compound; symmetry; case; theory; remark; result; observed
Pd3Zn; P63/mmc; (0001) surface, 4.5 Å film; PET-MAD-S 1.6 (machine-learned potential); -; surface energy 1.42 J/m2; -
rutile germanium(IV) oxide; -; (001)-oriented surface, 8.7 Å thick film; DFT-PBE; -; computed band gap 0.47 eV; bulk GeO2 (rutile, P42/mnm): band gap 4.68 eV (10 K, optical absorption)
CoPt2Ni; Cmmm; -; AM05; doubtful: it includes the strain energy of another functional's geometry; formation energy -0.08 eV/atom; -
hcp Al; P63/mmc; neutral H interstitial, 48-atom cell; DFT-PBEsol; -; largest shift of a host atom 0.054 Å; -
half-Heusler PdScSb; -; (110)-oriented surface, 8.9 Å thick film; BLYP; doubtful: the gap is so narrow that the bands may be crossed or inverted; computed band gap 0.09 eV; bulk PdScSb (F-43m): band gap 0.23 eV
2H-SnS2; P-3m1; sheet, 1 layer; PBE+D3(BJ); -; "mean distance to the nearest neighbour 2.587 Å; height between the outermost atoms 2.972 Å; lattice constant a 3.668 Å"; -
ordered LaPd2As1.5P0.5; Amm2; -; DFT (LDA); -; "density of states within about 0.4 eV of the Fermi level 0.327 states/eV per atom; energy of mixing from LaPd2As2 and LaPd2P2 in the I4/mmm structure -0.694 meV/atom"; -
WHfN2; P-6m2; (11-20)-oriented surface, 8.8 Å thick film; revPBE; -; density of states within about 0.2 eV of the Fermi level 0.467 states/eV per atom; -
wurtzite InN; P63mc; (10-10) surface, 6.1 Å film; DFT-PBEsol; -; electron affinity 4.62 eV; InN (P63mc): electron affinity 5.7 eV
cubic dicadmium stannate; -; neutral cadmium vacancy, 28-atom simulation cell; DFT (LDA); -; "net spin moment of the cell 1.995 μB; largest spin moment on one atom 0.151 μB"; -
L10 PtCo; P4/mmm; (110)-oriented surface, 9.4 Å thick film; DFT-PBEsol; -; work function 5.22 eV; -
Ti2SiGe; Pmmm; neutral Si vacancy, 32-atom cell; DFT-PBEsol; -; density of states within about 0.4 eV of the Fermi level 0.709 states/eV per atom; -
Ga4Se3S; Imm2; neutral Ga vacancy (site 1 of 4), 32-atom cell; optB88-vdW; doubtful: the moment doesn't fit the electron count, so bands are partly filled on this k-mesh; "net spin moment of the cell 0.578 μB; largest spin moment on one atom 0.194 μB"; -
ordered Sn0.25Si0.75; P3m1; (11-20)-oriented surface, 6.1 Å thick hydrogen-passivated film; DFT-PBE; -; ionization potential 5.13 eV; -
In2SbBi; P4mm; -; DFT (LDA); -; "density of states within about 0.2 eV of the Fermi level 0.280 states/eV per atom; mean Fermi velocity 6.486 10⁵ m/s"; -
Ni3CoB2; Fmm2; -; DFT-PBEsol; -; magnetic moment 0.11 μB/atom; -
HPbOBr; Pnma; (100)-oriented surface, 7.3 Å thick film; DFT-PBEsol; -; ionization potential 6.51 eV; -
rhombohedral BiFeO3; R3c; La substituting for Fe, 1 in 6; r2SCAN+rVV10; -; "net spin moment of the cell 5 μB; largest spin moment on one atom 4.034 μB"; -
ordered PbS0.5Te0.5; R-3m; -; DFT-PBEsol; -; "lattice constant a 4.362 Å; lattice constant c 21.34 Å"; -
Cd2GeSiO6; R3; Ga substituting for Si, 1 in 4; DFT (r2SCAN); -; "net spin moment of the cell 1 μB; largest spin moment on one atom 0.075 μB"; -
AlGa2As3; P2; antimony atom occupying an arsenic lattice site (next to 2 Al and 2 Ga), 1/12 substitution; DFT (r2SCAN); doubtful: it includes the strain energy of another functional's geometry; substitution energy 0.84 eV; -
InBP2; P3m1; (11-20)-oriented surface, 5.5 Å thick film; PBE+D3(BJ); -; work function 4.95 eV; -
MgNa2SeS; I212121; -; DFT-PBEsol; doubtful; hole mass (harmonic mean over directions) 3.929 m_e; -
LiNbO3-type magnesium metasilicate; -; -; r2SCAN+rVV10; doubtful: it includes the strain energy of another functional's geometry; formation energy -2.97 eV/atom; MgSiO3 (enstatite, Pbca): formation enthalpy -1547.8 kJ/mol (298 K)